Ba3B2 [I4/mmm] was studied in r2SCAN (remark: the magnetic order is undecided), where its magnetic moment equals 0.12 Bohr magnetons per atom.

Within G0W0 from HSE06 with spin-orbit coupling, monoclinic Bi4PoSeTe4 [C2/m] (start: HSE06) is found to have an energy margin of the topological classification (G0W0) of 0.57 eV, an E_inv (G0W0, negative for inverted bands) of -0.57 eV and a lasting inversion energy from one-shot GW of -0.57 eV.

BaZnW2Te6 [P2] was studied in r2SCAN, where its V/N equals 32.9 Å³ per atom.

Measurements on Cs2O (R-3m) find a formation enthalpy of -346 kJ/mol (hexagonal, 298 K). Within SCAN, anti-CdCl2-type Cs2O [R-3m] is found to have a formation energy per atom of -1.14 eV atom⁻¹.

hexagonal B3Ru7 [P63mc] was studied in r2SCAN, where its magnetic moment equals 0.00 Bohr magnetons per atom.

orthorhombic CoMgMo [Imma] was studied in r2SCAN, where its formation energy per atom equals 0.34 eV atom⁻¹.

monoclinic N4NaTaW [P21/m] was studied in r2SCAN, where its formation energy per atom equals -0.81 eV atom⁻¹.

trigonal Sc4Si3 [P-31m] was studied in r2SCAN, where its V/N equals 19.0 Å³ per atom.

InGaGe2Te [I-4m2] was studied in r2SCAN+rVV10, where its formation energy per atom equals -0.13 eV atom⁻¹.

BaIrTe3 [Pc] was studied in r2SCAN, where its formation energy per atom equals -0.94 eV atom⁻¹.

Within r2SCAN, Zn4SiN4 [Pbca] is found to have a magnetic moment of 0.00 Bohr magnetons per atom.

Experimentally, Ga2Y (P6/mmm) has a volume of 21.05 Å³/atom (diffraction). hexagonal Ga2Y [P6/mmm] was studied in r2SCAN, where its V/N equals 20.8 Å³ per atom.